* sodalite-type magnesium oxide: HSE06 theoretical E$_{gap}$ 4.5 eV [observed: MgO (rock-salt, Fm-3m): band gap = 7.8 eV (approximate)]
* wolframite-type magnesium molybdate, external pressure of 4 GPa: BLYP theoretical E$_{gap}$ 2.3 eV [observed: MgMoO4 (C2/m): optical gap = 4.97 eV (the energy at which the edge's Urbach tails converge, from 100 to 500 K, by optical absorption, on a single crystal)]
* Cd$_4$MgS$_2$Se$_3$ [Imm2, no. 44], +3% (001) biaxial strain, out-of-plane dimension fixed: HSE06 theoretical E$_{gap}$ 1.8 eV
* TiZrNSe [R3m, no. 160]: HSE06 theoretical E$_{gap}$ 0.0 eV
* AlIn$_2$N$_3$ [P3m1, no. 156], -3% (0001) biaxial strain: r2SCAN theoretical E$_{gap}$ 0.6 eV
* sodium hydrosulfide [I4/m, no. 87], +1.2% (001) biaxial strain: evGW0@r2SCAN theoretical E$_{gap}$ 5.4 eV
* GaAl$_2$CuLa [Fmm2, no. 42]: HISS theoretical E$_{gap}$ 0.0 eV
* ordered Hf$_{0.5}$Zr$_{0.5}$Zn [P4mm, no. 99]: HSE06 theoretical E$_{gap}$ 0.0 eV